Calculated properties

Measurements on unstrained As2Se3 (P21/c) find a band gap of 1.85 eV. Within HSE06+D3(BJ), monoclinic As2Se3 (space group P21/c) (+1.5% biaxial strain in the (010) plane) is found to have a calculated band gap of 2.10 eV.
cubic trinickel silicide (space group Fm-3m) was studied in hybrid DFT (HSE06), where its lowest optical phonon at the zone centre (negative if imaginary) equals 197.1 cm⁻¹.
Within DFT (PBEsol), orthorhombic MoV (space group Cmmm) is found to have a density of states within about 0.2 eV of the Fermi level of 0.854 states/eV per atom, a mean Fermi velocity of 5.334 10⁵ m/s, a shear modulus (Hill average) of 83.26 GPa, a Young's modulus (Hill average) of 224.0 GPa, a Poisson's ratio (Hill average) of 0.345 and a longitudinal speed of sound in a polycrystal of 6.386 km/s.
Within hybrid DFT (HSE06), tetragonal ordered Cd0.2Mg0.8S0.8Se0.2 (space group I-4m2) (remark: doubtful: it includes the strain energy of another functional's geometry) is found to have a formation energy of -1.38 eV per atom.
As measured, unstrained InN (P63mc) has a volume of 15.39 Å³/atom (diffraction). w-indium nitride (under uniaxial strain of +3% in the [1-100] direction) was studied in GFN1-xTB (tight binding), where its volume equals 17.6 Å³ per atom.
Within DFT (PBEsol), monoclinic In2ScTe2S2 (space group Cm) is found to have a mean distance from Sc to its 6 nearest neighbours of 2.766 Å and a mean distance from In to its 6 nearest neighbours of 2.853 Å.
Experiment gives SnZr3 (Pm-3n) a volume of 22.31 Å³/atom (diffraction). Within hybrid DFT (HSE06), A15 SnZr3 is found to have a volume of 22.3 Å³ per atom.
Within hybrid DFT (HSE06), cubic InAu4Sr (space group F-43m) is found to have a density of states within about 0.2 eV of the Fermi level of 0.496 states/eV per atom.
monoclinic Hg3Cd3Se2S4 (space group Cm) was studied in DFT (r2SCAN), where its mean distance from S to its 4 nearest neighbours equals 2.566 Å.
Within PET-OMAD-S (machine-learned potential), orthorhombic Ni6CuNb (space group Cmmm) (ε_biax = -3% in the (001) plane, all other strains zero) is found to have an energy relative to the unstrained cell of 33.32 meV/atom and a mean in-plane stress, positive in tension of -16.82 GPa.
Within hybrid DFT (HSE06), tetragonal tungsten trioxide (space group P-421m) is found to have a lowest optical phonon at the zone centre (negative if imaginary) of 27.79 cm⁻¹.
Within optB88-vdW, Ru2IrAg (space group Pmmm) is found to have a volume of 15.0 Å³ per atom.
Within DFT-LDA, trigonal Ge6SiC (space group P3m1) is found to have a calculated band gap of 0.00 eV.
tetragonal ZnCaGe (space group P4/nmm) (using the CaZnSn cell parameters) was studied in DFT (r2SCAN) (remark: doubtful), where its resistivity from phonons at 300 K (in the basal plane) equals 57.84 μΩ cm, its resistivity from phonons at 300 K (along c) equals 590.5 μΩ cm, its electron-phonon coupling constant λ equals 0.283 and its electrons' mean free path at 300 K equals 8.706 nm.
Within MACE-MPA-0 (machine-learned potential), monoclinic ordered La2Si1.5Ge0.5O7 (space group Pm) is found to have a lowest optical phonon at the zone centre (negative if imaginary) of 59.78 cm⁻¹.
Within DFT-LDA, monoclinic ordered K1.5Rb0.5AgSb (space group Pm) is found to have a calculated smallest direct gap of 1.224 eV.